Computed values

crystal & symmetry & system & functional & remark & result & experimental value \\
\hline
triclinic CaGe$_2$O$_5$ & P$\bar{1}$ & - & r2SCAN+rVV10 & - & shear modulus 71 GPa; Young's modulus 183 GPa & - \\
tetragonal LaPd$_2$Al$_2$ (111) surface & P4/nmm & - & DFT-r2SCAN & - & surface energy 1.30 J/m2 & - \\
monoclinic Lu$_{12}$Sb$_3$PO$_{28}$ (101) surface & C2/m & - & DFT-r2SCAN & - & surface energy 1.17 J/m2 & - \\
rhombohedral Zr$_3$O$_2$ & R$\bar{3}$c & - & DFT-PBEsol & - & density 7.25 g/cm³; energy above competing phases 47 meV/atom; states at Fermi level 0.19 per eV per atom & - \\
rhombohedral TaTe$_7$S$_{16}$ & R$\bar{3}$m & - & HSE06+D3 & - & density 4.74 g/cm³; energy above competing phases 157 meV/atom & - \\
triclinic Cd$_7$ZnNHTe$_8$ & P1 & - & r2SCAN+rVV10 & - & volume 30.6 Å³/atom & - \\
antifluorite dimagnesium germanide & - & neutral missing Mg atom & DFT-r2SCAN & - & change of the net moment by a vacancy 0.00 μB & - \\
orthorhombic Mg$_3$Hf$_2$Ni$_2$ & Cmmm & - & DFT-r2SCAN & - & calculated band gap 0.00 eV & - \\
tetragonal KAg$_2$SbS$_4$ & I$\bar{4}$2m & - & DD-RSH-CAM with spin-orbit coupling & - & calculated excess of the least direct gap over the band gap by DD-RSH-CAM 0.83 eV & - \\
cubic SrCuGa (201) surface & P2$_1$3 & - & r2SCAN+rVV10 & - & surface energy 1.00 J/m2 & - \\
orthorhombic perovskite bismuth indate & Pna2$_1$ & - & G0W0 with spin-orbit coupling & - & calculated band gap 4.01 eV & - \\
triclinic Ca$_8$In$_3$ & P$\bar{1}$ & - & DFT-r2SCAN & - & volume 33.4 Å³/atom & - \\
rhombohedral Y$_3$MgZn$_4$ & R$\bar{3}$m & - & DFT-r2SCAN & - & density 5.37 g/cm³; energy above competing phases 36 meV/atom; cohesive energy 2.85 eV/atom; states at Fermi level 0.53 per eV per atom & - \\
tellurantimony (diantimony tritelluride) & - & - & r2SCAN+U+rVV10 & - & shear modulus 20 GPa; Young's modulus 50 GPa & shear modulus 18 GPa (polycrystal, 300 K, resonant ultrasound), Young's modulus 45 GPa (polycrystal, 300 K, resonant ultrasound) \\
Y$_2$CdS$_4$ thiospinel & - & - & r2SCAN+rVV10 & - & formation energy -1.95 eV/atom & - \\
α-moly disilicide (103) surface & - & - & r2SCAN+rVV10 & - & work function 4.65 eV & MoSi2 (I4/mmm): work function 4.73 eV \\
orthorhombic CaO$_3$ & Aea2 & Ag dopant on a Ca site & r2SCAN, against HSE06's band edges & - & defect's donor level, below the conduction-band bottom 4.16 eV; defect's acceptor level, above the valence-band top 1.40 eV; defect's deepest level, from the nearer band edge 2.31 eV & - \\
cubic Ca$_{24}$Ti$_3$SnO$_{32}$ & Pm$\bar{3}$m & - & r2SCANh & - & calculated band gap 5.03 eV & - \\
orthorhombic Sr$_2$CrO$_4$ & Immm & - & r2SCAN+U & - & calculated band gap 0.69 eV & Sr2CrO4 (I4/mmm): band gap 0.3 eV (film, in-plane optical conductivity) \\
Ba11Sr4MgO16 & I4/mmm & (001) surface & DFT-r2SCAN & - & surface energy 0.43 J/m2 & - \\
Sc2S3 & Fddd & P on S's site & r2SCAN, against HSE06's band edges & - & defect's donor level, below the conduction-band bottom 1.14 eV; defect's acceptor level, above the valence-band top 0.91 eV; defect's deepest level, from the nearer band edge 0.91 eV & - \\
cubic Y$_4$AlSe$_3$ & Pm$\bar{3}$m & - & DFT-r2SCAN & - & net magnetic moment 0.00 μB/atom & - \\
monoclinic Ta$_2$W$_5$Mo$_5$ & C2/m & - & DFT-r2SCAN & - & density 15.16 g/cm³; energy above competing phases 27 meV/atom; cohesive energy 7.07 eV/atom; states at Fermi level 0.42 per eV per atom & - \\
Zr2Ni3As3 & Pnma & - & DFT-r2SCAN & - & formation energy -0.86 eV/atom & - \\
tetragonal germanium ditelluride & I$\bar{4}$2d & - & a fit to the RPA's screening (on r2SCAN's bands) & - & inverse range of the screening 1.14 Å⁻¹ & - \\
cubic Mg$_4$Rh$_7$As$_6$ (111) surface & Im$\bar{3}$m & - & RPBE & on the Rh side of (111), next to Rh & barrier to splitting gaseous H2 in RPBE 0.10 eV; barrier to splitting adsorbed H2 in RPBE 0.19 eV; transition-state energy for splitting H2 in RPBE 0.10 eV; energy of H2's fragments side by side in RPBE -0.11 eV & - \\
rhombohedral Y$_4$Ir$_2$NCl & R$\bar{3}$m & nonmagnetic calculation & r2SCAN+D4 & - & volume 21.2 Å³/atom & - \\
rhombohedral Ti$_2$Ta$_2$C$_3$ & R$\bar{3}$m & - & DFT-r2SCAN & - & net magnetic moment 0.00 μB/atom & - \\
Ag2GeTeS2 & Imm2 & - & DFT-HSE06 & - & calculated least direct gap 0.97 eV; calculated band gap with spin-orbit coupling 0.94 eV & - \\
triclinic Sr$_4$Sn$_{11}$ReO$_{16}$ & P1 & - & DFT-HSE06 & - & calculated band gap 1.63 eV & - \\
cubic TbTh$_3$ (100) surface & Pm$\bar{3}$m & - & DFT-r2SCAN & - & surface energy 1.12 J/m2 & - \\
NaCl-type indium(II) telluride (100) surface & - & - & RPBE & - & work function 4.46 eV & - \\